Calculated properties

At the HSE06@PBE level, ordered BeSe$_{0.75}$S$_{0.25}$ in P$\bar{4}$3m shows a calculated band gap of 3.45 eV.
According to GGA-PBE, Co$_{4}$RuSi$_{10}$ in R$\bar{3}$m (ε_[0001] = +1.5%, uniaxial) has a volume of 13.3 Å³ per atom.
According to GGA-PBE, ordered Cd$_{0.5}$Hg$_{0.5}$S in P$\bar{4}$m2 has a lattice constant a of 4.219 Å, a lattice constant c of 5.944 Å, a density of 5.920 g/cm³ and a mean distance to the nearest neighbour of 2.574 Å.
According to GFN1-xTB (tight binding), AlGa$_{3}$InN$_{5}$ in R3m has a bulk modulus of 94 GPa.
According to GGA-PBEsol, a nanosheet of SbScSeTe$_{2}$ (biaxially strained in plane by +4%) has a calculated smallest direct gap of 1.120 eV.
When unstrained Zr0.5Ti0.5O2 (zirconium titanate, Zr/Ti disordered, Pbcn) is measured, the highest zone-centre phonon is 790 cm⁻¹ (powder, Raman spectroscopy). At the GGA-PBE level, ordered Zr$_{0.5}$Ti$_{0.5}$O$_{2}$ in I$\bar{4}$m2 (ε_[001] = +1.5%, uniaxial) (remark: without LO-TO splitting) shows a top optical phonon of 640 cm⁻¹.
At the GGA-PBE level, cesium lithium molybdate (CsLiMoO$_{4}$) in I$\bar{4}$ shows a density of 3.339 g/cm³, a mean distance to the nearest neighbour of 2.009 Å, a lattice constant a of 5.976 Å, a lattice constant c of 8.350 Å and a mean distance from the Mo site to its 4 nearest neighbours of 1.780 Å.
As measured, unstrained Cd0.5Zn0.5Se (alloy, F-43m) has a band gap of 2.1 eV (experimental value quoted from Adachi's 2009 compilation). At the GGA-PBEsol level, ordered Cd$_{0.5}$Zn$_{0.5}$Se in R3m (biaxially strained by +1.5% in the (0001) plane) shows a calculated band gap of 0.63 eV.
According to GGA-PBEsol, trigonal MgCuO2 in No. 156 has an energy of formation of -1.61 eV per atom.
At the r²SCAN level, CHfN$_{2}$Ta$_{2}$ in P3m1 shows a density of 14.41 g/cm³, a mean distance to the nearest neighbour of 2.213 Å, a lattice constant a of 3.161 Å, a lattice constant c of 7.730 Å and a mean distance from the Ta site to its 6 nearest neighbours of 2.219 Å.
According to r²SCAN, lead scandium niobate (Pb$_{2}$ScNbO$_{6}$) in P4/mmm has a lattice constant a of 4.062 Å, a lattice constant c of 8.171 Å, a density of 7.982 g/cm³ and a mean distance to the nearest neighbour of 2.145 Å.
At the SevenNet-l3i5 (machine-learned potential) level, Pb2ZrSnO6 in I4mm (remark: without LO-TO splitting) shows a top optical phonon of 745 cm⁻¹.
At the GGA-PBE level, AlIn$_{3}$N$_{6}$Sc$_{2}$ in Cm (biaxially strained by -2.4% in the (001) plane) shows a volume of 11.5 Å³ per atom.
According to SevenNet-l3i5 (machine-learned potential), Ge$_{3}$PbSi$_{2}$ in I$\bar{4}$m2 has an elastic constant C44 of 26.66 GPa.
At the GGA-PBE level, Cu$_{2}$InO$_{4}$Sc in P$\bar{3}$m1 shows a lattice constant a of 3.299 Å, a lattice constant c of 11.55 Å, a density of 5.352 g/cm³ and a mean distance to the nearest neighbour of 1.922 Å.
According to PET-OMAD-S (machine-learned potential), Hf2Zr4C3N3 in C2/m (-2.4% biaxial strain in the (100) plane) has a volume of 11.7 Å³ per atom.
According to GGA-PBEsol, Ca$_{2}$F$_{6}$Mg$_{2}$O in Pmmn (biaxially strained by -2% in the (001) plane) (remark: doubtful) has a hole mass (harmonic mean over directions) of 8.236 m_e.
At the AM05 level, C$_{3}$Ta$_{2}$W in I4/mmm (remark: doubtful: it includes the strain energy of another functional's geometry) shows an energy of formation of -0.35 eV per atom.
At the DFT-LDA level, indium(I) bromide (InBr) in Cmcm shows a bulk modulus of 27 GPa.
According to DFT-LDA, CO$_{6}$Si$_{2}$ in C222 has a calculated smallest direct gap of 6.016 eV.
As measured, unstrained SiC (3C, F-43m) has a smallest direct gap of 6.0 eV (298 K). According to HSE06@PBE, silicon carbide (SiC) in Amm2 (biaxially strained by +3% in the (001) plane) has a calculated smallest direct gap of 1.038 eV.
According to GFN1-xTB (tight binding), Co$_{2}$NiRuSi$_{8}$ in C2/m (external pressure of 12 GPa) has a volume of 13.6 Å³ per atom.
According to LAK, Hf2ZrTaSi4 in Pmm2 has a density of states within about 0.2 eV of the Fermi level of 0.392 states/eV per atom.
According to GGA-PBEsol, Hf3GeO8 in Pmm2 has a mean electron mass of 0.45 electron masses.